We ran LDA on trigonal NaSrTlCl6 [P312, No. 149] and found that its calculated Eg (direct) is 1.988 eV.
We ran HSE06 on orthorhombic PbO (plumbous oxide) [Pmn2_1, No. 31] (lattice parameters set to SnO values) and found that its calculated Eg (direct) is 2.659 eV. When unstrained PbO (P4/nmm) is measured, the smallest direct gap is 2.84 eV (300 K, optical absorption).
We ran PBEsol on cubic LiYPdSi [F-43m, No. 216] and found that its calculated Eg (direct) is 1.051 eV.
When rhombohedral Hg3ZnSe4 [R3m, No. 160] is calculated with HSE06, the calculated Eg (direct) is 0.204 eV.
When cubic LiScAuIn [F-43m, No. 216] is calculated with GW (G0W0 from r2SCAN), the calculated Eg (direct) is 1.285 eV.
When InAl4Sb5 [Imm2] (-1.5% biaxial strain in the (001) plane) is calculated with r2SCAN, the calculated Eg (direct) is 1.430 eV.
When trigonal CaCl2 (calcium dichloride) [P-3m1, No. 164] is calculated with HSE06+D3(BJ), the calculated Eg (direct) is 6.894 eV. Experimentally, CaCl2 (Pnnm) has a band gap of 10.5 eV (single crystal, XPS and quantum yield).
When trigonal Mg3Cd3S5Se [P3m1, No. 156] is calculated with PBE0, the calculated Eg (direct) is 3.434 eV.
We ran PBE0 on Sr3VPO8 [R3m] (at 10 GPa) and found that its calculated Eg (direct) is 6.663 eV.
When trigonal B3PAsSb [P3m1, No. 156] ((0001) in-plane biaxial strain of -2.25%) is calculated with HSE06, the calculated Eg (direct) is 2.610 eV, the ΔE vs. the undeformed cell is 17.12 meV/atom and the average in-plane stress (σxx + σyy)/2 (tensile > 0) is -8.825 GPa.
We ran r2SCAN on orthorhombic MgCN2 (magnesium carbodiimide) [Pnma, No. 62] (P = 6 GPa) and found that its calculated Eg (direct) is 4.911 eV.
We ran PBE0 on zinc-blende beryllium monosulfide and found that its calculated Eg (direct) is 7.585 eV.